Calculated properties

r²SCAN+SOC run on Ir2ZnAl in P4/mmm, no. 123 finished: volume = 13.4 Å³ per atom
optB86b-vdW run on CaHP in Pnma, no. 62 finished: volume = 17.3 Å³ per atom
optB88-vdW run on NaLa2NbO6 in R3, no. 146 finished: volume = 14.3 Å³ per atom
PET-OMat-S (machine-learned potential) run on HfCoGe2 in P4/nmm, no. 129, +3% biaxial strain in the (110) plane finished: volume = 16.6 Å³ per atom
r²SCAN-L run on Ca2SeH2 in I4/mmm, no. 139 finished: volume = 16.6 Å³ per atom
hybrid DFT (HSE06) run on AgLaRu2Ge2 in P4mm, no. 99 finished: volume = 19.3 Å³ per atom
hybrid DFT (HSE06) run on Na2MnSnSe4 in I-4, no. 82 (remark: doubtful: it relaxed to a cell whose proportions differ from the given one's by over 8%) finished: volume = 29.9 Å³ per atom
DFT (r2SCAN) run on Ta2NbWAg2 in Cmmm, no. 65 finished: volume = 17.5 Å³ per atom
hybrid DFT (HSE06) run on TiSi in Cmcm, no. 63 finished: volume = 14.6 Å³ per atom
DFT (PBEsol) run on YCuAl2 in Cmcm finished: volume = 17.7 Å³ per atom
DFT (r2SCAN) run on In4BiSb2Se in I-42m finished: volume = 35.9 Å³ per atom
DFT-LDA run on Zr2Ti2PbSb in I4mm, no. 107 finished: volume = 19.9 Å³ per atom
HSE06+D3(BJ) run on Ga2Sb2SeSTe4 in P2/m, no. 10 finished: volume = 25.7 Å³ per atom
revTPSS run on MgSc2Pt2 in Immm finished: volume = 18.7 Å³ per atom
DFT (r2SCAN) run on NiPd2Sn in P4/mmm, no. 123 finished: volume = 15.0 Å³ per atom
DFT (r2SCAN) run on SnSi5N8 in Pm finished: volume = 11.3 Å³ per atom
DFT (PBEsol) run on Rb2Cs2OBr2 in I4/mmm, no. 139 finished: volume = 39.8 Å³ per atom
DFT (r2SCAN) run on MgHgIrCu3 in R3m, no. 160 finished: volume = 14.8 Å³ per atom
SG4 run on Cu2ZrS3 in C2/m, no. 12 finished: volume = 18.0 Å³ per atom
optPBE-vdW run on PtPdTl in C2/m, no. 12 finished: volume = 18.2 Å³ per atom
DFT (r2SCAN) run on TiRh2Al3 in P4/mmm, no. 123, +1.5% biaxial strain in the (001) plane finished: volume = 14.4 Å³ per atom
DFT (PBEsol) run on NiCu2Al3 in Cmmm, no. 65 finished: volume = 12.4 Å³ per atom
vdW-DF-cx run on Ba2SnNbO6 in Fm-3m, no. 225 finished: volume = 15.1 Å³ per atom
MS-PBEl run on Mg2Er in I41/amd, no. 141 finished: volume = 26.9 Å³ per atom; vs lab value: Mg2Er (P63/mmc): volume 25.20 Å³/atom (diffraction)